DFT results

CdO, (10-10) film, about 12 Å thick, with Cu for the outermost Cd by vdW-DF-C09 → electronic density of states near the Fermi level (within about 0.2 eV) 0.414 states/eV per atom, degree of spin polarisation around EF -6.00 %, largest atomic spin magnetic moment 0.125 μ_B
(0 0 1)-oriented rock salt yttrium monoselenide surface, 8.5 Å film by optB86b-vdW → electronic density of states near the Fermi level (within about 0.2 eV) 0.406 states/eV per atom
WMoSi4 (space group C2/m), (100) surface, 3.9 Å film by GGA-PBEsol → electronic density of states near the Fermi level (within about 0.2 eV) 1.128 states/eV per atom
(1 0 0)-oriented orthorhombic WRuO4 surface (space group Cmmm, no. 65), 6.8 Å film by PW91 → electronic density of states near the Fermi level (within about 0.2 eV) 0.673 states/eV per atom
(0 1 0)-oriented monoclinic Ti6C5N surface (space group C2/m, no. 12), 9.0 Å film by DFT-LDA → electronic density of states near the Fermi level (within about 0.2 eV) 0.470 states/eV per atom
monoclinic NbZrS2Te2 (space group P2/m, no. 10), two-dimensional (2D) nanosheet, 2 layers by r2SCAN+rVV10 (remark: doubtful: the k-mesh, or the interpolation on it, may be too coarse) → electronic density of states near the Fermi level (within about 0.2 eV) 0.557 states/eV per atom
Al (space group Fm-3m), (111) surface, 9.2 Å film by RPBE+D3 → electronic density of states near the Fermi level (within about 0.2 eV) 0.456 states/eV per atom
PtGe2 (space group Pnnm), (010) surface, 9.3 Å film by optB86b-vdW → electronic density of states near the Fermi level (within about 0.2 eV) 0.612 states/eV per atom
hexagonal tantalum nitride (space group P63/mmc, no. 194) by r2SCAN+rVV10 → electronic density of states near the Fermi level (within about 0.2 eV) 0.236 states/eV per atom, Fermi velocity averaged over the Fermi surface 5.118 10⁵ m/s
hcp cobalt by GGA-PBEsol → electronic density of states near the Fermi level (within about 0.2 eV) 0.872 states/eV per atom, degree of spin polarisation around EF -65.20 %, largest atomic spin magnetic moment 1.725 μ_B; vs experimental value: ordered moment = 1.71 μB (powder, for Co)
hexagonal AuCd (space group P-6m2, no. 187) by PBE+D3 → electronic density of states near the Fermi level (within about 0.2 eV) 0.324 states/eV per atom, Fermi velocity averaged over the Fermi surface 11.25 10⁵ m/s
(0 0 1)-oriented tetragonal AgPdMn2As2 surface (space group P-4m2, no. 115), 13.0 Å film by GGA-PBEsol (remark: not the ground state) → electronic density of states near the Fermi level (within about 0.2 eV) 0.438 states/eV per atom, degree of spin polarisation around EF 6.75 %, largest atomic spin magnetic moment 3.924 μ_B
(0 0 1)-oriented tetragonal Fe2CoO3 surface (space group I4/mmm, no. 139), 12.6 Å film by GGA-PBE → electronic density of states near the Fermi level (within about 0.2 eV) 0.577 states/eV per atom, degree of spin polarisation around EF -98.95 %, largest atomic spin magnetic moment 3.677 μ_B
(1 0 0)-oriented C54 titanium digermanide surface (space group Fddd, no. 70), 7.5 Å film by GGA-PBEsol → electronic density of states near the Fermi level (within about 0.2 eV) 0.837 states/eV per atom
zinc blende cobalt mononitride by vdW-DF-cx → electronic density of states near the Fermi level (within about 0.2 eV) 0.736 states/eV per atom, Fermi velocity averaged over the Fermi surface 4.959 10⁵ m/s
B2 WMo (space group Pm-3m), (110) surface, 13.3 Å film by GGA-PBEsol → electronic density of states near the Fermi level (within about 0.2 eV) 0.679 states/eV per atom